| compound | symmetry | case | theory | result | observed |
|---|---|---|---|---|---|
| LaAlMoO6 | P312 | - | HSE06 hybrid DFT | computed Eg (direct) 3.66 eV; computed Eg (with SOC) 3.65 eV | - |
| orthorhombic TlAlCl₄ | #62 | - | r2SCAN+rVV10 | electron effective mass along [100] 0.66 m0; electron mass parallel to the c-axis 1.3 m0; electron effective mass along the b axis 1.6 m0 | - |
| monoclinic IrSn₃Ge | #12 | - | r2SCAN meta-GGA | volume per atom 22.5 Å³/atom | - |
| monoclinic C₁₂H₈Br₂GeN₂ | #15 | - | r2SCAN+rVV10 | m*_DOS (electrons) 6.2 m0; conduction band effective density of states Nc at 300 K 3.9e+20 cm^-3; energy of the next conduction band above the lowest one 0.00 eV; effective mass (holes) 6.2 m0; mdh* 8.7 m0; effective density of states in the valence band at 300 K 6.5e+20 cm^-3 | - |
| cubic Rb₂PbCdBr₆ | #225 | - | r2SCAN+rVV10 | m*_DOS (electrons) 0.70 m0; conduction band effective density of states Nc at 300 K 1.5e+19 cm^-3; energy of the next conduction band above the lowest one 2.56 eV; effective mass (holes) 0.56 m0; mdh* 1.6 m0; effective density of states in the valence band at 300 K 5.2e+19 cm^-3 | - |
| CaNi2P4 | Fddd | - | r2SCAN meta-GGA | real part of the dielectric function at 633 nm 5.8; Im(ε) at 633 nm 13 | - |
| tetragonal ZrPt₂Au | #119 | - | r2SCAN meta-GGA | real part of the dielectric function at 633 nm 22; Im(ε) at 633 nm 17 | - |
| monoclinic Sc₆ZnP₂Se₃ | #12 | - | r2SCAN meta-GGA | E_f -1.55 eV atom⁻¹ | - |
| Sm2AlGe3 | Pnma | - | r2SCAN meta-GGA | 5d-projected electron count per Sm site in the occupied bands 2.2; EF-referenced center of mass of the occupied Sm 5d partial DOS -2.70 eV; 3p-projected electron count per Al site in the occupied bands 1.9; EF-referenced center of mass of the occupied Al 3p partial DOS -4.63 eV; 4s-projected electron count per Ge site in the occupied bands 1.3; EF-referenced center of mass of the occupied Ge 4s partial DOS -8.90 eV | - |
| monoclinic VMoTe₄ | #8 | - | r2SCAN+rVV10 | size of the Mo NMR quadrupolar coupling CQ 3.58 MHz; highest nuclear quadrupole resonance frequency of molybdenum 0.951 MHz | - |
| C10H17N3O5S | P21 | - | r2SCAN+rVV10 shifted to the HSE06 gap | n∞ 1.85; ε_inf 3.43; refractive index at a wavelength of 589 nm 1.96; long-wavelength refractive-index anisotropy 0.256; Δn at 589 nm 0.369; Vd 8.5 | - |
| orthorhombic Ni₅Ga₆ | #71 | - | r2SCAN meta-GGA | elastic stiffness C44 92.0 GPa; elastic stiffness C55 41.2 GPa; elastic stiffness C66 86.9 GPa | - |
| tetragonal Ca₃YPd₄ | #123 | - | r2SCAN meta-GGA | width of the hyperbolic frequency range 0.00 eV; average interband ε₂ between 800 and 2500 nm 36 | - |
| cubic ScCoRhSn | #216 | - | r2SCAN meta-GGA | computed Eg (with SOC) 0.00 eV | - |
| triclinic TeO₂ | #2 | - | r2SCAN+rVV10 shifted to the HSE06 gap | n∞ 2.21; ε_inf 4.87; refractive index at a wavelength of 589 nm 2.29; long-wavelength refractive-index anisotropy 0.247; Δn at 589 nm 0.292; Vd 19 | TeO2 (P41212): refractive index = 2.27 (at 633 nm); TeO2 (alpha, tetragonal paratellurite, P41212): electronic permittivity = 5.38 (single crystal, along c, 300 K, FT-IR reflectance); TeO2 (tellurite, Pbca): size of the birefringence = 0.35 (single crystal, at 671 nm) |
| monoclinic Nb₂SbO₆ | #15 | - | r2SCAN meta-GGA | absolute value of the spin moment μS at the Nb site (SOC included) 0.22 Bohr magnetons; net spin moment μS from a spin-orbit calculation 1.00 μB per formula unit | - |
| hexagonal Y₃Mg₃Ir₂Pd | #189 | Mössbauer hyperfine parameters of 193Ir | r2SCAN meta-GGA | Ir Mössbauer shift δ (w.r.t. Ir metal) 2.16 mm/s | - |
| Fr3ZnF6 | Fm-3m | - | r2SCAN meta-GGA | absorption cross section per unit volume of a small sphere in water from 400 to 700 nm 5.7 μm²/μm³; absorption cross section per unit volume of a small sphere in water from 700 to 1350 nm 5.9 μm²/μm³ | - |
| orthorhombic Pd₈In₂Ge | #71 | - | r2SCAN meta-GGA | volume per atom 16.2 Å³/atom | - |
| monoclinic NaAc₂OsO₆ | #14 | - | r2SCAN meta-GGA | splitting between the top valence band and the next same-spin band 0.02 eV | - |
| monoclinic Ag₃PtI₂Br₆ | #12 | - | r2SCAN+rVV10 | density of states at the Fermi energy including spin-orbit interaction 0.58 per eV per atom | - |
| tetragonal Y₅Rh₂Ag | #140 | - | r2SCAN meta-GGA | ε2 at 3 eV excluding the intraband (Drude) term 12; ε2 at 5 eV excluding the intraband (Drude) term 4.7 | - |
| monoclinic Sr₂HfVO₆ | #12 | - | r2SCAN+U | AFM ordering temperature (TN) 23 K; magnetic transition temperature (MFA) 36 K; Curie–Weiss temperature -28 K; spin wave (SW) bandwidth WSW 21 meV; maximum spin-wave velocity 11 km s⁻¹; magnon velocity (minimum) 3.2 km s⁻¹ | - |
| tetragonal GeS | #83 | - | r2SCAN+rVV10 | elastic stiffness C16 0.8 GPa | - |